First-principles data

- hafnium(IV) nitride (Hf3N4) (Fd-3m): PBEsol (remark: without LO-TO splitting) highest phonon wavenumber at q = 0 (without LO–TO splitting) 805 cm-1
- Mo2Co (Fm-3m): SevenNet-l3i5 (machine-learned potential) (remark: not the ground state; without LO-TO splitting) highest phonon wavenumber at q = 0 (without LO–TO splitting) 230 cm-1
- B2 LaHg: LDA (remark: without LO-TO splitting) highest phonon wavenumber at q = 0 (without LO–TO splitting) 84 cm-1
- aluminum nitride (AlN): LDA (remark: without LO-TO splitting) highest phonon wavenumber at q = 0 (without LO–TO splitting) 733 cm-1; vs experiment: AlN (F-43m): highest zone-centre phonon = 646 cm⁻¹ (film, infrared spectroscopic ellipsometry)
- Ge2ZrTiO6 (P4/mmm): LDA (remark: without LO-TO splitting) highest phonon wavenumber at q = 0 (without LO–TO splitting) 842 cm-1
- gallium arsenide (GaAs), (001) plane strained biaxially by -2%: bond-order (force field) (remark: without LO-TO splitting) highest phonon wavenumber at q = 0 (without LO–TO splitting) 314 cm-1; vs experiment: unstrained GaAs (F-43m): highest zone-centre phonon = 267.5 cm⁻¹ (zone-centre TO phonon)
- carbon (C), free-standing 2D crystal: GFN1-xTB (tight binding) (remark: without LO-TO splitting) highest phonon wavenumber at q = 0 (without LO–TO splitting) 1505 cm-1
- KMo2S6 (Fd-3m): MACE-MPA-0 (machine-learned potential) (remark: without LO-TO splitting) highest phonon wavenumber at q = 0 (without LO–TO splitting) 346 cm-1
- MoSeTe (P-6m2), (0001) plane strained biaxially by +2%, remaining dimensions unchanged: LDA (remark: without LO-TO splitting) highest phonon wavenumber at q = 0 (without LO–TO splitting) 326 cm-1
- ordered Mg0.6Zn0.4Se (I4/mmm): PBEsol (remark: without LO-TO splitting) highest phonon wavenumber at q = 0 (without LO–TO splitting) 256 cm-1
- gallium(II) sulfide (GaS), free-standing 2D crystal, isotropic in-plane strain of +1.2%: PBE (remark: without LO-TO splitting) highest phonon wavenumber at q = 0 (without LO–TO splitting) 349 cm-1
- InAl4As3Sb2 (R3m): PET-OMat-S (machine-learned potential) (remark: without LO-TO splitting) highest phonon wavenumber at q = 0 (without LO–TO splitting) 353 cm-1
- Fe2Co2Ni (I4mm): EAM (force field) (remark: without LO-TO splitting) highest phonon wavenumber at q = 0 (without LO–TO splitting) 289 cm-1
- SnSb (P6/mmm): LDA (remark: without LO-TO splitting) highest phonon wavenumber at q = 0 (without LO–TO splitting) 131 cm-1
- 3R-copper aluminum oxide, (0001) plane strained biaxially by -1.6%: PBEsol (remark: without LO-TO splitting) highest phonon wavenumber at q = 0 (without LO–TO splitting) 764 cm-1; vs experiment: unstrained CuAlO2 (delafossite, R-3m): highest zone-centre phonon = 767 cm⁻¹ (powder, Raman spectroscopy)
- GeSi5 (I-4m2), (110) plane strained biaxially by -0.5%: GFN1-xTB (tight binding) (remark: without LO-TO splitting) highest phonon wavenumber at q = 0 (without LO–TO splitting) 445 cm-1
- tin disulfide (SnS2), free-standing 2D crystal: PBEsol (remark: without LO-TO splitting) highest phonon wavenumber at q = 0 (without LO–TO splitting) 357 cm-1
- Al3As2Sb (P3m1), (10-10) plane strained biaxially by +1%: r2SCAN (remark: without LO-TO splitting) highest phonon wavenumber at q = 0 (without LO–TO splitting) 367 cm-1
- In2GaAlO6 (P-6m2): SevenNet-0 (machine-learned potential) (remark: without LO-TO splitting) highest phonon wavenumber at q = 0 (without LO–TO splitting) 669 cm-1
- zinc-blende aluminum phosphide (F-43m), +1.2% [110] uniaxial strain: GFN1-xTB (tight binding) (remark: without LO-TO splitting) highest phonon wavenumber at q = 0 (without LO–TO splitting) 368 cm-1; vs experiment: unstrained AlP (F-43m): zone-centre TO phonon = 13.2 THz
- SbAsP2 (P1): PBE+D3(BJ) (remark: without LO-TO splitting) highest phonon wavenumber at q = 0 (without LO–TO splitting) 337 cm-1
- BaSrHf2O6 (Cmmm): MACE-MPA-0 (machine-learned potential) (remark: without LO-TO splitting) highest phonon wavenumber at q = 0 (without LO–TO splitting) 760 cm-1
- AgAsO3 (R3m): PBEsol (remark: without LO-TO splitting) highest phonon wavenumber at q = 0 (without LO–TO splitting) 872 cm-1
- CuInCl4 (C2/m): LDA (remark: without LO-TO splitting) highest phonon wavenumber at q = 0 (without LO–TO splitting) 299 cm-1
- GeBiInTe4 (I-4m2): PBEsol (remark: without LO-TO splitting) highest phonon wavenumber at q = 0 (without LO–TO splitting) 121 cm-1
- half-Heusler TiPtGe (F-43m), +1.6% uniaxial strain along [001]: PBE (remark: without LO-TO splitting) highest phonon wavenumber at q = 0 (without LO–TO splitting) 236 cm-1
- hcp gold (P6_3/mmc): PBE (remark: without LO-TO splitting) highest phonon wavenumber at q = 0 (without LO–TO splitting) 141 cm-1
- Y2BiO2 (I4/mmm), (001) plane strained biaxially by +1.5%: r2SCAN (remark: without LO-TO splitting) highest phonon wavenumber at q = 0 (without LO–TO splitting) 517 cm-1
- CuFeI4 (Cm): LDA (remark: doubtful; without LO-TO splitting) highest phonon wavenumber at q = 0 (without LO–TO splitting) 204 cm-1
- TaWC2 (P4/mmm), (001) plane strained biaxially by +2.4%: PBEsol (remark: without LO-TO splitting) highest phonon wavenumber at q = 0 (without LO–TO splitting) 653 cm-1
- CoCuGaSb (Pmc2_1): SevenNet-l3i5 (machine-learned potential) (remark: without LO-TO splitting) highest phonon wavenumber at q = 0 (without LO–TO splitting) 215 cm-1
- CaAl2Si2-type BaCd2As2 (P-3m1): PET-OMAD-S (machine-learned potential) (remark: without LO-TO splitting) highest phonon wavenumber at q = 0 (without LO–TO splitting) 161 cm-1